r2SCAN+rVV10 predicts that the (10-10) facet of ordered LaI1.5Cl1.5 (space group No. 174) has an electron affinity χ from a semilocal functional of 3.94 eV and an ionization potential (semilocal DFT) of 7.05 eV. DFT (r2SCAN) gives Ta32GaCa7O88 (space group No. 1) (remark: the magnetic order is undecided) a total magnetic moment per atom of 0.01 μB per atom. DFT (r2SCAN) predicts that MgZr3 (space group Pm-3m) has an average volume per atom of 22.5 A^3/atom. DFT (r2SCAN) gives Ca5Pt2 (space group C2/c) a formation energy of -0.74 eV per atom. HSEsol predicts that NaGe26Te27 (space group No. 225) has a total magnetic moment per atom of 0.00 μB per atom. DFT (r2SCAN) gives SnAc2I2 (space group No. 166) an average volume per atom of 46.1 A^3/atom. r2SCAN, by a search for non-collinear orders gives Ni2Mn (space group No. 141) a total magnetic moment allowing for noncollinear order of 2.65 μB per formula unit. hybrid DFT (HSE06) predicts that Ca7MgTi8O24 (space group I-4m2) has a formation energy of -3.21 eV per atom. DFT (r2SCAN) predicts that Zn2SnO4 (space group P4122) has a crystal density of 6.42 g/cm³, a formation energy with respect to competing phases of 8 meV/atom and an E_coh per atom of 4.24 eV per atom. In the lab, Zn2SnO4 (spinel, Fd-3m) shows a density of 6.393 g/cm³ (X-ray density). the study of a defect (r2SCAN, against HSE06's band edges) predicts that the oxygen interstitial (O_i) in Al7BN8 (space group No. 8) has a defect formation energy (DFE) with EF at the center of the band gap, under defect-favoring growth conditions of 2.48 eV and a ΔEf of the interstitial (EF at mid-gap, μ of the pure element) of -1.55 eV. DFT (r2SCAN) gives Au5CuSi (space group No. 123) a crystal density of 15.17 g/cm³, a formation energy with respect to competing phases of 33 meV/atom, an E_coh per atom of 3.67 eV per atom and a DOS at the Fermi level of 0.29 per eV per atom. DFT (r2SCAN) gives CsC4O3N2H4Br (space group No. 14) an average volume per atom of 14.6 A^3/atom. In experiments on it, the volume is 14.39 Å³/atom (293 K, diffraction). DFT (r2SCAN) gives the (123) facet of Co6Mn5Ge (space group No. 71) an E_surf of 2.32 J m⁻². band alignment in G0W0 (on r2SCAN's bands) gives the (110) facet of Y3Si6N11 (space group No. 100) an E_vac − E_VBM (G0W0, lowest-energy surface) of 4.96 eV and a depth of the G0W0 quasiparticle conduction band edge below the vacuum level of 0.16 eV. r2SCAN+rVV10 predicts that Tm2Te5 (space group Cmcm) (remark: 4f moments left out) has a total magnetic moment per atom of 0.00 μB per atom. the study of adsorption in BEEF-vdW (on RPBE's structures) gives the (11-2) facet of Pd13Si2 (space group No. 2) a BEEF-vdW error estimate for E_ads(H) of 0.16 eV, a BEEF-vdW error estimate for E_ads(O) of 0.30 eV and a BEEF-vdW ensemble uncertainty in the adsorption energy difference between H and O of 0.41 eV. DFT (r2SCAN) predicts that a neutral nitrogen monovacancy (V_N) in Nb5N6 (space group No. 193) has a ΔM_tot per vacancy of 0.00 Bohr magnetons. r2SCAN+rVV10 predicts that interstitial O in TaTe4 (space group P4/ncc) has a binding energy of a single interstitial O atom of 1.24 eV, a change in cell volume induced by one extra oxygen atom of 8.6 Å^3 and a change in total cell magnetisation on addition of one oxygen atom of 0.00 Bohr magnetons. r2SCAN+rVV10 predicts that La4SiTe3 (space group No. 139) has a shear modulus of 32 GPa and a tensile modulus of 82 GPa. DFT (r2SCAN) predicts that IrO3H (space group No. 15) has an average volume per atom of 8.9 A^3/atom. G0W0 from r2SCAN (with r2SCAN's spin-orbit coupling added) predicts that chalcopyrite CdSiAs2 has a theoretical G0W0+SOC direct band gap of 1.53 eV and a theoretical difference between the direct and fundamental band gaps (G0W0+SOC) of 0.00 eV. r2SCAN+U predicts that Ti3Pb4TeO13 (space group No. 160) has a formation energy of -2.22 eV per atom. DFT (r2SCAN) predicts that Ba24Hf5MoO36 (space group P-3) (remark: the magnetic order is undecided) has a maximum local moment m_max of 1.01 Bohr magnetons, a magnetization of 0.02 T and a ferromagnetic stabilization energy relative to the lowest competing magnetic order of 0.0 meV per magnetic atom. DFT (PBEsol) gives Mg36TcIr17 (space group P4/mmm) a maximum local moment m_max of 1.09 Bohr magnetons, a magnetization of 0.00 T, an absolute DOS spin polarization at EF of 0.00 % and a ferromagnetic stabilization energy relative to the lowest competing magnetic order of -4 meV per magnetic atom.